First-principles data

We ran DFT (LDA) on L10 FeNi (+1% (110) biaxial strain) and found that its mean atomic volume is 11 Å³/atom. As measured, unstrained FeNi (P4/mmm) has a volume of 11.49 Å³/atom (diffraction). When Mo₃TaS₄Se₄ (space group P3m1) is calculated with rVV10, the mean atomic volume is 20 Å³/atom. When Hf2CrN3 (space group Immm) (+1.5% biaxial strain in the (001) plane) is calculated with MACE-MPA-0 (machine-learned potential), the mean atomic volume is 11 Å³/atom. When Sn2C3Si3 (space group R3m) is calculated with DFT-r2SCAN, the mean atomic volume is 17 Å³/atom. We ran DFT-HSE06 on ScNb2Mn3 (space group P4/mmm) (at 8 GPa) (remark: doubtful: the cells may be in different spin or electronic states, so their differences needn't come from the stated change) and found that its mean atomic volume is 17 Å³/atom. When Sr₅Te₃SSe (space group Cm) is calculated with SevenNet-0 (machine-learned potential), the mean atomic volume is 35 Å³/atom. When Pd₃Ir₂ (space group C2/m) is calculated with DFT-PBEsol, the mean atomic volume is 14 Å³/atom. When Al₂GaPAs₂ (space group Imm2) is calculated with DFT-PBEsol, the mean atomic volume is 22 Å³/atom. We ran DFT-HSE06 on RbIr2As2 (space group I4/mmm) and found that its mean atomic volume is 23 Å³/atom. We ran DFT-r2SCAN on AlBN₂ (space group P4̄m2) and found that its mean atomic volume is 8 Å³/atom. We ran SevenNet-l3i5+D3(BJ) (machine-learned potential) on K2NaTiOF5 (space group I4mm) and found that its mean atomic volume is 15 Å³/atom. We ran DFT-PBEsol on Nb₂Ge₃ (space group I4/mmm) and found that its mean atomic volume is 16 Å³/atom. We ran GFN1-xTB (tight binding) on ZnCu₂I₃Cl (space group Cm) and found that its mean atomic volume is 31 Å³/atom. We ran DFT-r2SCAN on Zn₂Ba₃ (space group P3̄m1) and found that its mean atomic volume is 40 Å³/atom. We ran vdW-DF2 on La4Mg3Ga (space group R-3m) (at 3 GPa) and found that its mean atomic volume is 29 Å³/atom. When zirconium(IV) sulfide (space group R3̄m) (pressurized to 1 GPa) is calculated with rev-vdW-DF2, the mean atomic volume is 22 Å³/atom.